Simulation summary

Task: estimate the DFT (PBEsol) result for ordered In0.5Ga0.5Te (P4/mmm).
Answer: heat of formation -0.24 eV per atom

Task: estimate the rev-vdW-DF2 result for h-BN (P63/mmc) (+1.2% biaxial strain in the (0001) plane).
Answer: a-axis lattice constant 2.540 Å, c lattice constant 6.561 Å, ρ 2.248 g cm⁻³, average nearest-neighbour interatomic distance 1.467 Å, d_min(B–first shell) 1.467 Å and d_max from B to its first coordination shell 1.467 Å
In experiments on unstrained BN (graphite-like, P63/mmc), the density is 2.25 g/cm³ (crystal specific gravity). In experiments on unstrained BN (hexagonal, P63/mmc), a = 2.502, c = 6.617 Å.

Q: What does DFT (PBEsol) give for Ge1 Hg1 Li2 O4 (C2221)?
A: The a-axis lattice constant is 7.534 Å, the b-axis length is 8.262 Å, the c lattice constant is 6.472 Å, the ρ is 5.788 g cm⁻³, the average nearest-neighbour interatomic distance is 1.870 Å and the d_min(Hg–first shell) is 2.197 Å.

Q: What does DFT (PBEsol) give for Cu1 O2 Sc1 (P63/mmc) (on the lattice of CuGaO2)?
A: The average nearest-neighbour interatomic distance is 1.843 Å and the avg. NN distance at the Sc site (6 neighbors) is 2.026 Å.

Task: estimate the rev-vdW-DF2 result for PbZnNCl (P3m1) (-3% biaxial strain in the (0001) plane).
Answer: strain perpendicular to the (0001) plane 1.253 %

Task: estimate the PET-OMat-S (machine-learned potential) result for Tl4C3 (R-3m).
Answer: elastic modulus C44 20.46 GPa, ν_VRH 0.305, longitudinal wave speed cL in a polycrystal 3.140 km/s, polycrystalline shear wave velocity 1.663 km/s and Debye temperature from elastic wave velocities 204.2 K

Q: What does mBJ give for F2 Ge2 O1 (C2/m)?
A: The calculated band gap is 3.84 eV.

Task: estimate the PBEsol+D3(BJ) result for a 2D form of Bi3 Sb1 Te6.
Answer: ionization energy 5.14 eV

Q: What does DFT (PBE) give for Ca2 O5 Te1 (C2/c) (on the lattice of Pb2TeO5) (remark: doubtful)?
A: The mh* (harmonic average over directions) is 4.189 mₑ.

Task: estimate the MACE-MPA-0 (machine-learned potential) result for BiTe (Fm-3m) (remark: without LO-TO splitting).
Answer: highest optical phonon frequency at Γ 59 cm^-1
As measured, BiTe (P-3m1) has a highest zone-centre phonon of 128 cm⁻¹ (film, Raman at room temperature).

Task: estimate the DFT (PBEsol) result for Bi1 Ge1 Sb1 Te4 (I-4m2).
Answer: mean atomic volume 31.6 Å3/atom

Q: What does GFN1-xTB (tight binding) give for ordered In0.5Al0.5P (R3m) (-2.4% uniaxial strain along [11-20])?
A: The mean atomic volume is 23.6 Å3/atom.

Q: What does BLYP+D3 give for Al2 Ga1 In1 O6 (R3) (R3 order with 25% unlike pairs)?
A: The calculated band gap is 3.35 eV.

Q: What does PET-MAD-S 1.6 (machine-learned potential) give for Al2 C3 Zr5 (R-3m) (-0.8% biaxial strain in the (11-20) plane)?
A: The mean atomic volume is 16.4 Å3/atom.

Q: What does DFT (PBE) give for Mn1 O3 Sr1 (I4/mcm)?
A: The calculated band gap is 0.52 eV.
Measurements on Mn1 O3 Sr1 (4H hexagonal perovskite, P63/mmc) find a band gap of 2.5 eV (film, UV-Vis transmission).

Task: estimate the EAM (force field) result for L10 NiFe (+1% uniaxial strain along [001]) (remark: without LO-TO splitting).
Answer: highest optical phonon frequency at Γ 293 cm^-1

Q: What does DFT (PBE) give for La2 O3 (P6/mmm)?
A: The mean atomic volume is 23.3 Å3/atom.
As measured, La2 O3 (Ia-3) has a volume of 18.62 Å³/atom (diffraction).

Q: What does SCAN give for Fe1 Mo1 P2 (P-3m1)?
A: The mean atomic volume is 13.0 Å3/atom.

Task: estimate the HSE06@PBE result for a sheet of MoSTe (+1% uniaxial strain along a shortest lattice vector).
Answer: calculated band gap 1.47 eV

Task: estimate the revTPSS result for N3 Nb1 Ta1 V1 (P-6).
Answer: calculated band gap 0.00 eV

Task: estimate the r2SCAN meta-GGA result for Ge1 Mo1 Si5 W2 (Cm) (+3% uniaxial strain along [001]).
Answer: electronic DOS in a window of about ±0.2 eV centered on the Fermi energy 0.100 states/eV per atom

Task: estimate the PET-MAD-S 1.6 (machine-learned potential) result for Ag1 Ca1 (Cmcm).
Answer: mean atomic volume 26.8 Å3/atom
In experiments on Ag1 Ca1 (Cmcm), the volume is 27.22 Å³/atom (diffraction).

Q: What does MACE-MPA-0 (machine-learned potential) give for B2 Mg3 Se6 (Pnnm) (remark: without LO-TO splitting)?
A: The highest optical phonon frequency at Γ is 678 cm^-1.

Task: estimate the r2SCAN meta-GGA result for Pb1 Si2 (I-4m2).
Answer: mean atomic volume 26.0 Å3/atom

Q: What does DFT (PBEsol) give for ordered Si0.5Sn0.5 (Cm) (+2% biaxial strain in the (010) plane, other dimensions held)?
A: The average nearest-neighbour interatomic distance is 2.547 Å, the d_min(Si–first shell) is 2.443 Å and the d_max from Si to its first coordination shell is 2.744 Å.

Q: What does rev-vdW-DF2 give for F1 P1 Ta1 (P3m1)?
A: The electronic DOS in a window of about ±0.2 eV centered on the Fermi energy is 0.656 states/eV per atom and the Fermi velocity averaged over the Fermi surface is 3.723 10⁵ m/s.

Q: What does DFT (PBEsol) give for Ga1 In1 N1 Sb1 (P3m1) (-0.5% biaxial strain in the (0001) plane)?
A: The electronic DOS in a window of about ±0.2 eV centered on the Fermi energy is 0.221 states/eV per atom, the total energy per atom referenced to zero strain is 0.477 meV/atom and the ⟨σ∥⟩ (tension positive) is -0.629 GPa.

Q: What does r2SCAN meta-GGA give for F6 Fe1 Mn1 Na1 (P321)?
A: The net magnetization is 0.00 μB per atom.

Task: estimate the rigid-ion Morse (force field) result for Ba1 O6 Sr1 Zr2 (Cmcm) (+1.6% biaxial strain in the (001) plane).
Answer: mean atomic volume 14.9 Å3/atom

Q: What does PBE+D3(BJ) give for Al1 B3 N4 (Imm2) (remark: doubtful)?
A: The mh* (harmonic average over directions) is 1.131 mₑ.

Q: What does AM05 give for Ag2 O2 Pd1 (Immm) (+0.75% shear strain between [010] and [001])?
A: The calculated band gap is 0.00 eV.

Task: estimate the HSE06 hybrid DFT result for Ga8P3NAs4 (R3m) (+1.5% biaxial strain in the (0001) plane).
Answer: calculated band gap 0.00 eV